First-principles data

When DyNiAl (P-62m) is calculated with r²SCAN, from the optical spectrum, the plasma energy of the free electrons is 3.88 eV.
When NbSe5 (#63) is calculated with r²SCAN, from the optical spectrum, the plasma energy of the free electrons is 3.44 eV.
We ran r²SCAN, from the optical spectrum on HfRhSn (#190) and found that its plasma energy of the free electrons is 1.89 eV.
We ran r²SCAN, from the optical spectrum on Fe8Ir (I4/mmm) and found that its plasma energy of the free electrons is 5.30 eV.
We ran r²SCAN, from the optical spectrum on C15b CaMgNi4 and found that its plasma energy of the free electrons is 3.36 eV.
We ran r²SCAN, from the optical spectrum on Y3Ni4Ga4 (#71) and found that its plasma energy of the free electrons is 3.41 eV.
We ran r²SCAN, from the optical spectrum on NbNi4 (#87) and found that its plasma energy of the free electrons is 2.98 eV.
When La2In3Sn3 (#47) is calculated with r²SCAN, from the optical spectrum, the plasma energy of the free electrons is 5.91 eV.
We ran r²SCAN, from the optical spectrum on anti-NiAs-type niobium nitride and found that its plasma energy of the free electrons is 3.10 eV. In experiments on NbN (Fm-3m), the plasma energy is 8.89 eV (film, Drude-Lorentz fit to a published dielectric function).
When Pr5GeSi2 (I4/mcm) is calculated with r²SCAN, from the optical spectrum, the plasma energy of the free electrons is 2.04 eV.
When Sc6Ni2Cd (#71) (wavelength: 210, thickness: 10) is calculated with r²SCAN, from the optical spectrum, the plasma energy of the free electrons is 1.50 eV.
When Fe7Co (#229) is calculated with r²SCAN+rVV10, from the optical spectrum, the plasma energy of the free electrons is 6.21 eV.
When Pd3Te8 (#148) is calculated with r²SCAN, from the optical spectrum, the plasma energy of the free electrons is 4.64 eV.
When Nb7B4C4 (#71) is calculated with r²SCAN, from the optical spectrum, the plasma energy of the free electrons is 3.79 eV.
We ran r²SCAN, from the optical spectrum on CsAu3Ga2 (#62) and found that its plasma energy of the free electrons is 3.05 eV.
When MgPd6Tl (#107) is calculated with r²SCAN, from the optical spectrum, the plasma energy of the free electrons is 3.53 eV.
When Sr4Cu3Si (#187) is calculated with r²SCAN, from the optical spectrum, the plasma energy of the free electrons is 3.13 eV.
When V4C3 (Cmmm) is calculated with r²SCAN, from the optical spectrum, the plasma energy of the free electrons is 3.88 eV.
When La3ZnCl3 (#214) is calculated with r²SCAN, from the optical spectrum, the plasma energy of the free electrons is 0.91 eV.
When Hf3AlC (#63) is calculated with r²SCAN, from the optical spectrum, the plasma energy of the free electrons is 4.17 eV.
We ran r²SCAN, from the optical spectrum on Sc3Zr2N4 (#164) and found that its plasma energy of the free electrons is 3.09 eV.
We ran r²SCAN+rVV10, from the optical spectrum on ErNi2P2 (#139) and found that its plasma energy of the free electrons is 4.31 eV.
When Ag2TeSe2 (C2/m) is calculated with r²SCAN+rVV10, from the optical spectrum, the plasma energy of the free electrons is 3.19 eV.
We ran r²SCAN, from the optical spectrum on Tb2InGe2 (#127) and found that its plasma energy of the free electrons is 3.60 eV.
We ran r²SCAN, from the optical spectrum on Zr5Si3N (#193) and found that its plasma energy of the free electrons is 2.67 eV.
When Ba3Al3Si2 (#63) is calculated with r²SCAN, from the optical spectrum, the plasma energy of the free electrons is 2.03 eV.
When La3Rh4P4 (Immm) is calculated with r²SCAN, from the optical spectrum, the plasma energy of the free electrons is 2.34 eV.
We ran r²SCAN+rVV10, from the optical spectrum on SrZnBi2 (#139) and found that its plasma energy of the free electrons is 4.06 eV.
We ran r²SCAN, from the optical spectrum on germanium ditelluride (#164) (wavelength: 633, thickness: 10) and found that its plasma energy of the free electrons is 8.17 eV.
When In3S4 (#215) is calculated with r²SCAN+rVV10, from the optical spectrum, the plasma energy of the free electrons is 3.02 eV.
We ran r²SCAN+rVV10, from the optical spectrum on InSb2Te4 (#166) and found that its plasma energy of the free electrons is 2.90 eV.
When CaMgBi (#139) is calculated with r²SCAN+rVV10, from the optical spectrum, the plasma energy of the free electrons is 1.95 eV.